{"compound": "In2GaAlO6", "space_group": "P-6m2", "method": "MACE-MPA-0 (machine-learned potential)", "VRH shear modulus G [GPa]": 77.39, "Hill-averaged Young's modulus [GPa]": 201.2, "elastic stiffness constant C11 [GPa]": 255.0, "elastic stiffness constant C12 [GPa]": 135.3, "elastic stiffness constant C13 [GPa]": 114.9, "elastic stiffness constant C33 [GPa]": 269.1}
{"compound": "BaSrP4O12", "space_group": "P2/m", "method": "MACE-MPA-0+D3(BJ) (machine-learned potential)", "VRH shear modulus G [GPa]": 76.59, "Hill-averaged Young's modulus [GPa]": 194.5, "Poisson's ratio from the Hill-averaged bulk and shear moduli": 0.270, "polycrystalline longitudinal sound velocity [km/s]": 7.419, "polycrystalline transverse sound velocity [km/s]": 4.167, "Debye temperature (elastic) [K]": 615.0}
{"compound": "HgCd2STe2", "space_group": "P3m1", "method": "PBEsol", "VRH shear modulus G [GPa]": 14.21, "Hill-averaged Young's modulus [GPa]": 38.65, "elastic stiffness constant C11 [GPa]": 68.75, "elastic stiffness constant C12 [GPa]": 36.27, "elastic stiffness constant C13 [GPa]": 32.11, "elastic stiffness constant C33 [GPa]": 75.78}
{"compound": "NbLiO3", "space_group": "Pm-3m", "observed": "NbLiO3 (R3c): Young's modulus 170 GPa; NbLiO3 (trigonal, R3c): shear modulus 66.2 GPa (single crystal, 293 K, Hill average of single-crystal constants, adiabatic, resonance)", "method": "PBEsol", "VRH shear modulus G [GPa]": 100.5, "Hill-averaged Young's modulus [GPa]": 257.6, "elastic stiffness constant C11 [GPa]": 442.1, "elastic stiffness constant C12 [GPa]": 73.54, "elastic stiffness constant C44 [GPa]": 65.37}
{"compound": "AlPtTa6", "space_group": "P-4m2", "method": "PET-OMat-S (machine-learned potential)", "VRH shear modulus G [GPa]": 72.18, "Hill-averaged Young's modulus [GPa]": 192.2, "elastic stiffness constant C11 [GPa]": 327.1, "elastic stiffness constant C12 [GPa]": 124.2, "elastic stiffness constant C13 [GPa]": 119.9, "elastic stiffness constant C33 [GPa]": 331.4}
{"compound": "GaTlSeTe", "space_group": "P-6m2", "method": "LDA", "remark": "doubtful", "VRH shear modulus G [GPa]": 14.52, "Hill-averaged Young's modulus [GPa]": 37.68, "elastic stiffness constant C11 [GPa]": 64.45, "elastic stiffness constant C12 [GPa]": 23.81, "elastic stiffness constant C13 [GPa]": 15.87, "elastic stiffness constant C33 [GPa]": 45.23}
{"compound": "Co3Rh", "space_group": "Cmmm", "method": "MACE-MPA-0 (machine-learned potential)", "VRH shear modulus G [GPa]": 112.2, "Hill-averaged Young's modulus [GPa]": 285.1, "Poisson's ratio from the Hill-averaged bulk and shear moduli": 0.270, "polycrystalline longitudinal sound velocity [km/s]": 6.069, "polycrystalline transverse sound velocity [km/s]": 3.407, "Debye temperature (elastic) [K]": 492.9}
{"compound": "PbNa2GeS4", "space_group": "C2/m", "method": "PET-OMat-S (machine-learned potential)", "VRH shear modulus G [GPa]": 19.12, "Hill-averaged Young's modulus [GPa]": 45.34, "Poisson's ratio from the Hill-averaged bulk and shear moduli": 0.186, "polycrystalline longitudinal sound velocity [km/s]": 3.439, "polycrystalline transverse sound velocity [km/s]": 2.136, "Debye temperature (elastic) [K]": 248.3}
{"compound": "Ti", "space_group": "P6/mmm", "observed": "shear modulus 60 GPa (polycrystal, resonant ultrasound), Young's modulus 152 GPa (polycrystal, resonant ultrasound); Ti (P63/mmc): Poisson's ratio 0.34 (>99% purity), longitudinal speed of sound 5.99 km/s (298 K), transverse speed of sound 3.19 km/s", "method": "GFN1-xTB (tight binding)", "VRH shear modulus G [GPa]": 40.62, "Hill-averaged Young's modulus [GPa]": 111.3, "energy with respect to the hexagonal close-packed structure [meV atom⁻¹]": 153.8, "Poisson's ratio from the Hill-averaged bulk and shear moduli": 0.370, "polycrystalline longitudinal sound velocity [km/s]": 6.722, "polycrystalline transverse sound velocity [km/s]": 3.055}
{"compound": "In4Te2SeS", "space_group": "P3m1", "method": "MACE-MPA-0+D3(BJ) (machine-learned potential)", "VRH shear modulus G [GPa]": 11.48, "Hill-averaged Young's modulus [GPa]": 29.75, "elastic stiffness constant C11 [GPa]": 52.01, "elastic stiffness constant C12 [GPa]": 18.53, "elastic stiffness constant C13 [GPa]": 11.40, "elastic stiffness constant C33 [GPa]": 36.74}
{"compound": "PbGe3", "space_group": "R3m", "method": "PET-OMAD-S (machine-learned potential)", "VRH shear modulus G [GPa]": 18.64, "Hill-averaged Young's modulus [GPa]": 49.45, "elastic stiffness constant C11 [GPa]": 74.45, "elastic stiffness constant C12 [GPa]": 34.20, "elastic stiffness constant C13 [GPa]": 31.43, "elastic stiffness constant C33 [GPa]": 85.50}
{"compound": "Cd3Zn3S5Se", "space_group": "P3m1", "method": "Stillinger-Weber (force field)", "VRH shear modulus G [GPa]": 38.06, "Hill-averaged Young's modulus [GPa]": 97.71, "elastic stiffness constant C11 [GPa]": 129.9, "elastic stiffness constant C12 [GPa]": 48.42, "elastic stiffness constant C13 [GPa]": 46.30, "elastic stiffness constant C33 [GPa]": 134.8}
{"compound": "Mg2SnGeO6", "space_group": "R3", "method": "MACE-MPA-0 (machine-learned potential)", "VRH shear modulus G [GPa]": 80.55, "Hill-averaged Young's modulus [GPa]": 205.0, "elastic stiffness constant C11 [GPa]": 297.1, "elastic stiffness constant C12 [GPa]": 119.9, "elastic stiffness constant C13 [GPa]": 75.03, "elastic stiffness constant C33 [GPa]": 235.1}
{"compound": "Zn2AsBr", "space_group": "R3m", "method": "LDA", "VRH shear modulus G [GPa]": 14.50, "Hill-averaged Young's modulus [GPa]": 39.16, "elastic stiffness constant C11 [GPa]": 88.64, "elastic stiffness constant C12 [GPa]": 53.98, "elastic stiffness constant C13 [GPa]": 18.59, "elastic stiffness constant C33 [GPa]": 56.91}
{"compound": "Al4NiAg3", "space_group": "R3", "method": "PET-OMat-S (machine-learned potential)", "VRH shear modulus G [GPa]": 11.59, "Hill-averaged Young's modulus [GPa]": 33.50, "elastic stiffness constant C11 [GPa]": 119.8, "elastic stiffness constant C12 [GPa]": 105.6, "elastic stiffness constant C13 [GPa]": 78.90, "elastic stiffness constant C33 [GPa]": 150.6}
{"compound": "NiCo2Fe2", "space_group": "I4mm", "method": "EAM (force field)", "VRH shear modulus G [GPa]": 50.96, "Hill-averaged Young's modulus [GPa]": 137.4, "elastic stiffness constant C11 [GPa]": 258.3, "elastic stiffness constant C12 [GPa]": 55.01, "elastic stiffness constant C13 [GPa]": 140.0, "elastic stiffness constant C33 [GPa]": 170.0}
{"compound": "KGeI3", "space_group": "Pm-3m", "method": "PET-OMat-S (machine-learned potential)", "VRH shear modulus G [GPa]": 10.57, "Hill-averaged Young's modulus [GPa]": 27.21, "elastic stiffness constant C11 [GPa]": 41.91, "elastic stiffness constant C12 [GPa]": 11.01, "elastic stiffness constant C44 [GPa]": 8.16, "Poisson's ratio from the Hill-averaged bulk and shear moduli": 0.287}
{"compound": "WSr2TeO8", "space_group": "I-4", "method": "SevenNet-0 (machine-learned potential)", "VRH shear modulus G [GPa]": 25.13, "Hill-averaged Young's modulus [GPa]": 66.40, "elastic stiffness constant C11 [GPa]": 102.7, "elastic stiffness constant C12 [GPa]": 54.66, "elastic stiffness constant C13 [GPa]": 39.79, "elastic stiffness constant C33 [GPa]": 88.29}
{"compound": "Ag5PdSn2", "space_group": "Pm", "method": "PET-OMat-S (machine-learned potential)", "VRH shear modulus G [GPa]": 24.42, "Hill-averaged Young's modulus [GPa]": 66.58}
{"compound": "NiCoVSi3", "space_group": "R3m", "method": "PET-OMat-S (machine-learned potential)", "VRH shear modulus G [GPa]": 68.92, "Hill-averaged Young's modulus [GPa]": 180.8, "elastic stiffness constant C11 [GPa]": 258.1, "elastic stiffness constant C12 [GPa]": 110.8, "elastic stiffness constant C13 [GPa]": 111.6, "elastic stiffness constant C33 [GPa]": 258.9}
{"compound": "Li2BC2", "space_group": "I4/mmm", "method": "SevenNet-l3i5 (machine-learned potential)", "VRH shear modulus G [GPa]": 34.42, "Hill-averaged Young's modulus [GPa]": 91.39, "elastic stiffness constant C11 [GPa]": 121.3, "elastic stiffness constant C12 [GPa]": 112.2, "elastic stiffness constant C13 [GPa]": -7.11, "elastic stiffness constant C33 [GPa]": 373.2}
{"compound": "rutile GeO2", "space_group": "P42/mnm", "observed": "shear modulus 150.8 GPa (rutile structure, 298 K, isotropic average), Young's modulus 378 GPa (tetragonal, isotropic average), C11 337.2 GPa (rutile structure, 298 K), C12 188.2 GPa (single crystal, ultrasonics), C13 187.4 GPa (rutile structure, 298 K), C33 599.4 GPa (rutile structure, 298 K)", "method": "rigid-ion Morse (force field)", "VRH shear modulus G [GPa]": 164.3, "Hill-averaged Young's modulus [GPa]": 412.6, "elastic stiffness constant C11 [GPa]": 435.2, "elastic stiffness constant C12 [GPa]": 184.1, "elastic stiffness constant C13 [GPa]": 184.5, "elastic stiffness constant C33 [GPa]": 576.9}
{"compound": "A15 Ta3Ge", "space_group": "Pm-3n", "method": "PET-OMat-S (machine-learned potential)", "VRH shear modulus G [GPa]": 66.89, "Hill-averaged Young's modulus [GPa]": 178.6, "elastic stiffness constant C11 [GPa]": 274.2, "elastic stiffness constant C12 [GPa]": 133.5, "elastic stiffness constant C44 [GPa]": 64.66, "Poisson's ratio from the Hill-averaged bulk and shear moduli": 0.335}
{"compound": "SrSbSe3", "space_group": "R-3", "method": "PET-OMAD-S+D3(BJ) (machine-learned potential)", "VRH shear modulus G [GPa]": 6.67, "Hill-averaged Young's modulus [GPa]": 18.39, "elastic stiffness constant C11 [GPa]": 57.87, "elastic stiffness constant C12 [GPa]": 33.39, "elastic stiffness constant C13 [GPa]": 11.49, "elastic stiffness constant C33 [GPa]": 27.50}
{"compound": "Ni5Pt4Fe3", "space_group": "Pmmm", "method": "MACE-MPA-0 (machine-learned potential)", "VRH shear modulus G [GPa]": 91.81, "Hill-averaged Young's modulus [GPa]": 240.9, "Poisson's ratio from the Hill-averaged bulk and shear moduli": 0.312, "polycrystalline longitudinal sound velocity [km/s]": 5.035, "polycrystalline transverse sound velocity [km/s]": 2.634, "Debye temperature (elastic) [K]": 373.2}
{"compound": "rock-salt SnTe", "observed": "shear modulus 19.7 GPa (ultrasonic pulse echo), Young's modulus 51.2 GPa (ultrasonic pulse echo), C11 112.5 GPa (298 K), C12 7.5 GPa (298 K), C44 11.72 GPa (298 K), Poisson's ratio 0.267 (isotropic average of measured elastic constants)", "method": "PBE", "VRH shear modulus G [GPa]": 29.45, "Hill-averaged Young's modulus [GPa]": 71.50, "elastic stiffness constant C11 [GPa]": 117.2, "elastic stiffness constant C12 [GPa]": 3.88, "elastic stiffness constant C44 [GPa]": 18.39, "Poisson's ratio from the Hill-averaged bulk and shear moduli": 0.214}
{"compound": "In3P2As", "space_group": "Imm2", "method": "PBEsol", "VRH shear modulus G [GPa]": 30.33, "Hill-averaged Young's modulus [GPa]": 78.38, "Poisson's ratio from the Hill-averaged bulk and shear moduli": 0.292, "empirical-model Hv [GPa]": 4.580, "polycrystalline longitudinal sound velocity [km/s]": 4.515}
{"compound": "CdZn3SeTe3", "space_group": "P4/mmm", "method": "PET-OMat-S (machine-learned potential)", "VRH shear modulus G [GPa]": 25.83, "Hill-averaged Young's modulus [GPa]": 66.69, "elastic stiffness constant C11 [GPa]": 94.78, "elastic stiffness constant C12 [GPa]": 28.35, "elastic stiffness constant C13 [GPa]": 32.32, "elastic stiffness constant C33 [GPa]": 103.5}
{"compound": "InGaAl2Se6", "space_group": "R3", "method": "PET-MAD-S 1.6 (machine-learned potential)", "VRH shear modulus G [GPa]": 29.29, "Hill-averaged Young's modulus [GPa]": 77.82, "elastic stiffness constant C11 [GPa]": 125.8, "elastic stiffness constant C12 [GPa]": 61.67, "elastic stiffness constant C13 [GPa]": 45.31, "elastic stiffness constant C33 [GPa]": 124.8}
{"compound": "HgS", "space_group": "P63mc", "system": "started as P63mc (form 1)", "method": "r²SCAN", "VRH shear modulus G [GPa]": 14.51, "Hill-averaged Young's modulus [GPa]": 40.17, "elastic stiffness constant C11 [GPa]": 78.46, "elastic stiffness constant C12 [GPa]": 51.35, "elastic stiffness constant C13 [GPa]": 42.60, "elastic stiffness constant C33 [GPa]": 88.81}
{"compound": "In3PAs2", "space_group": "P3m1", "method": "GFN1-xTB (tight binding)", "VRH shear modulus G [GPa]": 15.96, "Hill-averaged Young's modulus [GPa]": 43.84, "elastic stiffness constant C11 [GPa]": 82.17, "elastic stiffness constant C12 [GPa]": 47.47, "elastic stiffness constant C13 [GPa]": 42.02, "elastic stiffness constant C33 [GPa]": 90.69}
{"compound": "zinc-blende SiGe", "method": "PBEsol", "VRH shear modulus G [GPa]": 57.17, "Hill-averaged Young's modulus [GPa]": 138.8, "elastic stiffness constant C11 [GPa]": 137.8, "elastic stiffness constant C12 [GPa]": 52.42, "elastic stiffness constant C44 [GPa]": 69.50}